Computed values

[r²SCAN+U] NiV11O18 in P1: crystallographic density Dx = 4.98 g/cc, E_compound − E_competing phases = 15 meV atom⁻¹, electronic DOS g(EF) = 0.23 per eV per atom
[DFT-r2SCAN] Sr5B4SeO14 in P4/mnc, #128: crystallographic density Dx = 4.43 g/cc, E_compound − E_competing phases = 68 meV atom⁻¹, cohesive energy of the solid = 5.84 eV/atom
[DFT-r2SCAN] Bi2Mg4O9 in P-3c1: atomic volume = 11.5 Å³ per atom
[DFT-r2SCAN] WCr22C6 in Fm-3m: E_f = 0.12 eV/atom
[HSE06, without spin-orbit coupling] ilmenite-type zinc metatitanate: calculated cell absorber Eg = 4.74 eV; vs expt.: band gap 3.1 eV
[DFT-r2SCAN] ordered NiGa0.75Al0.25 in R3, #146, no spin: calculated energy band gap = 0.00 eV
[DFT-r2SCAN] NaCaAsO4 in Cmcm, #63: crystallographic density Dx = 3.50 g/cc, E_compound − E_competing phases = 23 meV atom⁻¹, cohesive energy of the solid = 4.76 eV/atom
[DFT-r2SCAN] Zn2Sn2As3N in C2, (001) surface: ionization energy = 5.02 eV
[DFT-r2SCAN] Ba2Sr2As2O in I4/mmm: atomic volume = 29.7 Å³ per atom
[r²SCAN+DMFT at 600 K with a fixed double counting, paramagnetic] NbVB4 in P6/mmm, #191: DMFT bandgap Eg in the PM phase = 0.0 eV, DMFT mass enhancement = 1.17, DMFT-calculated electronic heat capacity coefficient per f.u. = 6.1 mJ/(mol K²), maximum root-mean-square z component of the instantaneous local moment in DMFT = 1.77 μ_B, maximum single-axis long-lived local moment of the paramagnetic phase from DMFT = 0.17 μ_B
[DFT-r2SCAN] ThTe2Br2 in C2/m: optical dielectric constant calculated with r2SCAN = 7.08
[DFT-r2SCAN] MnCoAl2 in I4/mmm, #139 (remark: the magnetic order is undecided): total magnetic moment per atom = 0.00 μ_B/atom
[DFT-r2SCAN] MgBeSi2P4 in I-4, #82: crystallographic density Dx = 2.36 g/cc, E_compound − E_competing phases = 54 meV atom⁻¹, cohesive energy of the solid = 3.98 eV/atom
[r²SCAN+rVV10] phosphorus(V) sulfide in P-1, #2: crystallographic density Dx = 2.11 g/cc, E_compound − E_competing phases = -6 meV atom⁻¹, cohesive energy of the solid = 3.40 eV/atom; vs expt.: density 2.03 g/cm³ (298 K)
[DFT-r2SCAN] NiAuSn in Pnma, #62, (111) surface, no spin: surface energy = 1.04 J m-2
[derived from our DFT code (r²SCAN) and from AFQMC on cohesion (with the RPA's size correction)] double perovskite Ca2TiSiO6: volumetric cohesive energy E_coh/V from auxiliary-field QMC = 0.614 eV/Å³
[DFT-r2SCAN] PdAg4Au4 in I4/mmm: bulk modulus B = 134 GPa
[DFT-HSE06] ordered Hg0.2Cd0.8Te in I-4, #82: calculated energy band gap = 1.24 eV; vs expt.: Hg0.2Cd0.8Te (alloy, F-43m): band gap 1.05 eV (300 K, optical transmission)
[r²SCAN+U] SrFeSbO5 in C2/c, #15, (110) surface: surface energy = 1.28 J m-2
[DFT-r2SCAN] Al2CTe in I-42d, #122, (101) surface: ionization energy = 4.68 eV
[DFT-r2SCAN] BaMg6Hg4 in P-6m2: total magnetic moment per atom = 0.00 μ_B/atom
[the RPA on formation and cohesion (on r²SCAN's orbitals)] ordered MgSiAs1.5P0.5 in C2, #5 (remark: from grey As): ΔEf^RPA = -0.44 eV/atom
[derived from VASP (r²SCAN) and from the RPA on the volume (on r²SCAN's orbitals)] LaMgAg in P-62m, #189: contraction due to the RPA correction = 2.4 %
[DFT-r2SCAN] Fe7Co in Im-3m, #229, (100) surface: surface energy = 2.54 J m-2